First-principles data

According to PBEsol, a Si-on-P substitution (site 4 of 4) in triclinic Ga6 In1 P7 (space group P1) (1 out of 21) has a calculated width of the largest electronic gap close to EF of 1.378 eV and a calculated HOMO-LUMO energy gap ΔEHL of 0.000 eV.
According to r²SCAN, stannite Cu2ZnSnSe4 has a calculated width of the largest electronic gap close to EF of 0.318 eV and a calculated HOMO-LUMO energy gap ΔEHL of 0.000 eV. Experimentally, Cu2ZnSnSe4 (kesterite, I-4) has a band gap of 1.0 eV (approximate value).
According to HSE06, Al substituting for Zn in ZnAs2 (space group P43212) (1 in 16) has a calculated width of the largest electronic gap close to EF of 1.478 eV and a calculated HOMO-LUMO energy gap ΔEHL of 0.000 eV. When undoped ZnAs2 (P21/c) is measured, the band gap is 0.9 eV (298 K).
According to DD-r2SCANH, a Ti-on-Al substitution in tetragonal Al1 Bi1 O3 (space group P4mm) (1 out of 8) has a calculated width of the largest electronic gap close to EF of 2.372 eV, a calculated HOMO-LUMO energy gap ΔEHL of 0.957 eV, a net μ_spin per cell of 1 μB and a maximum local spin moment of 0.658 μB.
At the r2SCAN+D3(BJ) level, rhombohedral Bi1 Se3 Si1 (space group R-3) shows a calculated width of the largest electronic gap close to EF of 1.066 eV and a calculated HOMO-LUMO energy gap ΔEHL of 1.066 eV.
At the mBEEF level, hexagonal BaTiO3 (space group P63/mmc) shows a calculated width of the largest electronic gap close to EF of 2.317 eV and a calculated HOMO-LUMO energy gap ΔEHL of 2.317 eV. As measured, BaTiO3 (P4mm) has a band gap of 3.3 eV (n-type).
At the HSE06 level, N substituting for O (4-fold site) in LaSbO4 (space group C2/c) (1 in 16) (remark: doubtful) shows a calculated width of the largest electronic gap close to EF of 2.522 eV.
According to PBEsol, a Bi-on-Si substitution (site 1 of 2) in two-layer pseudowollastonite (CaSiO3) (1 out of 6) has a calculated width of the largest electronic gap close to EF of 2.164 eV and a calculated HOMO-LUMO energy gap ΔEHL of 0.714 eV.
According to TM, Te substituting for Br (5-fold site) in Rb2HfClBr5 (space group I4mm) (1 in 20) (remark: doubtful: the cell's symmetry or starting geometry may have kept it from a lower structure) has a calculated width of the largest electronic gap close to EF of 1.651 eV and a calculated HOMO-LUMO energy gap ΔEHL of 0.618 eV.
At the r2SCAN+D4 level, a H-on-O substitution (site 3 of 6) in delta′-SrSiO3 (space group P21/c) (1 out of 24) shows a calculated width of the largest electronic gap close to EF of 2.633 eV and a calculated HOMO-LUMO energy gap ΔEHL of 2.056 eV.
At the HSE06 level, NbGa5Se9 (space group P1) (close pair) shows a calculated width of the largest electronic gap close to EF of 1.244 eV, a calculated HOMO-LUMO energy gap ΔEHL of 1.244 eV and a pair binding energy (negative = bound) of -0.526 eV.
At the MS2 level, monoclinic Al5 As3 Ga1 Sb3 (space group Pm) shows a calculated width of the largest electronic gap close to EF of 1.112 eV and a calculated HOMO-LUMO energy gap ΔEHL of 1.112 eV.
According to HISS, Sr substituting for Y (site 2 of 2) in YPS (space group Pnma) (1 in 16) has a calculated width of the largest electronic gap close to EF of 0.638 eV and a calculated HOMO-LUMO energy gap ΔEHL of 0.000 eV.
According to HSE06+SOC, S substituting for O in Fr2VOF5 (space group I4mm) (1 in 4) has a calculated width of the largest electronic gap close to EF of 3.030 eV and a calculated HOMO-LUMO energy gap ΔEHL of 3.030 eV.
At the r²SCAN level, Sn2Si5Ge7 (space group I-4m2) shows a calculated width of the largest electronic gap close to EF of 0.322 eV and a calculated HOMO-LUMO energy gap ΔEHL of 0.322 eV.
At the r2SCAN+rVV10 level, hexagonal Ag1 Cu1 Fe2 O4 (space group P-6m2) shows a calculated width of the largest electronic gap close to EF of 0.525 eV and a calculated HOMO-LUMO energy gap ΔEHL of 0.525 eV.
According to HSE06+D3(BJ), a neutral S-on-Se antisite (site 3 of 3) in HfZrSSe3 (space group P-3m1) (48-atom cell) has a calculated width of the largest electronic gap close to EF of 0.974 eV and a calculated HOMO-LUMO energy gap ΔEHL of 0.974 eV.
At the PBEsol level, orthorhombic N1 O1 P1 (space group I212121) shows a calculated width of the largest electronic gap close to EF of 5.092 eV and a calculated HOMO-LUMO energy gap ΔEHL of 5.092 eV.
According to PBE0, Sr2Sc2O5 (space group C2/m) has a calculated width of the largest electronic gap close to EF of 5.959 eV and a calculated HOMO-LUMO energy gap ΔEHL of 5.959 eV.
At the HSE12s level, Rb3NiF7 (space group P4/mbm) shows a calculated width of the largest electronic gap close to EF of 3.312 eV and a calculated HOMO-LUMO energy gap ΔEHL of 3.312 eV.
According to N12-SX, triclinic Ag1 Cr2 H4 O10 Sc1 (space group P-1) has a calculated width of the largest electronic gap close to EF of 2.504 eV and a calculated HOMO-LUMO energy gap ΔEHL of 2.504 eV.
At the DSH level, cubic Cr1 H6 Rb3 (space group Fm-3m) shows a calculated width of the largest electronic gap close to EF of 6.213 eV, a calculated HOMO-LUMO energy gap ΔEHL of 6.213 eV and a maximum local spin moment of 3.176 μB.
At the HSE06 level, Na substituting for Ca in scheelite-type CaMoO4 (space group I41/a) (1 in 8) shows a calculated width of the largest electronic gap close to EF of 4.529 eV, a calculated HOMO-LUMO energy gap ΔEHL of 0.000 eV, a net μ_spin per cell of 1 μB and a maximum local spin moment of 0.097 μB. Experiment gives undoped CaMoO4 (tetragonal scheelite, I41/a) a band gap of 4.5 eV (single crystal, optical absorption).
According to B3PW91, a neutral Ga vacancy in In2GaAlN4 (space group P-42m) (32-atom cell) (remark: doubtful) has a calculated width of the largest electronic gap close to EF of 1.033 eV and a calculated HOMO-LUMO energy gap ΔEHL of 1.033 eV.
According to r2SCAN+rVV10, the neutral Al self-interstitial in rhombohedral ordered In0.5Ga0.5AlO3 (space group R-3) (cell size N_atoms = 40) has a calculated width of the largest electronic gap close to EF of 2.717 eV and a calculated HOMO-LUMO energy gap ΔEHL of 0.000 eV.
According to HSE12, a neutral S-site vacancy (site 3 of 3) in a sheet of ordered W0.5Mo0.5S1.5Se0.5 (cell size N_atoms = 36) has a calculated width of the largest electronic gap close to EF of 1.931 eV and a calculated HOMO-LUMO energy gap ΔEHL of 1.931 eV.
At the GW (G0W0 from r2SCAN) level, a neutral Ge-site vacancy (site 2 of 2) in tetragonal Ge5 N8 Zr1 (space group I-4) (cell size N_atoms = 28) (remark: doubtful: the cell, or its vacuum, may be too small for this result) shows a calculated width of the largest electronic gap close to EF of 1.571 eV and a calculated HOMO-LUMO energy gap ΔEHL of 1.571 eV.
At the LDA level, a W-on-Re substitution in monoclinic F3 O2 Re1 (space group P21/c) (1 out of 8) shows a calculated width of the largest electronic gap close to EF of 2.844 eV and a calculated HOMO-LUMO energy gap ΔEHL of 0.657 eV.
At the BEEF-vdW level, a Ti-on-vanadium substitution in monoclinic Ag1 O4 Sr1 V1 (space group P21/m) (1 out of 4) shows a calculated width of the largest electronic gap close to EF of 2.476 eV and a calculated HOMO-LUMO energy gap ΔEHL of 0.123 eV.
According to HSE06, the neutral F self-interstitial in trigonal F6 In1 Na1 Ti1 (space group P312) (cell size N_atoms = 27) has a calculated width of the largest electronic gap close to EF of 3.169 eV, a calculated HOMO-LUMO energy gap ΔEHL of 1.914 eV, a net μ_spin per cell of 1 μB and a maximum local spin moment of 0.519 μB.
According to HSE06, tetragonal Zn2TiO4 has a calculated width of the largest electronic gap close to EF of 4.242 eV and a calculated HOMO-LUMO energy gap ΔEHL of 4.242 eV. Experiment gives Zn2TiO4 (cubic inverse spinel, Fd-3m) an optical gap of 3.56 eV (direct Tauc plot, phase assigned within multiphase powder, diffuse reflectance Tauc plot).
According to DD-r2SCANH, a neutral O-site vacancy (next to 1 Te) in rhombohedral Ba2 La2 Ni1 O12 Te2 (space group R-3) (cell size N_atoms = 38) has a calculated width of the largest electronic gap close to EF of 3.646 eV, a calculated HOMO-LUMO energy gap ΔEHL of 3.646 eV, a net μ_spin per cell of 4 μB and a maximum local spin moment of 1.780 μB.